Computed values

Compound, Space group, Case, Functional, Average volume per atom [Å³ per atom], measured
CrTaN2, "Imm2, No. 44", -, DFT (r2SCAN), 10, -
MoWS4, "Pm, No. 6", -, GFN1-xTB (tight binding), 17, -
ZrHf3S4Se4, "P3m1, No. 156", (0001) plane strained biaxially by +1.6%, PET-OMat-S+D3(BJ) (machine-learned potential), 23, -
Ga3Pd2La, "P6/mmm, No. 191", (10-10) plane strained biaxially by +1.2%, DFT (r2SCAN), 19, unstrained Ga3Pd2La (P6/mmm): volume = 18.29 Å³/atom (diffraction)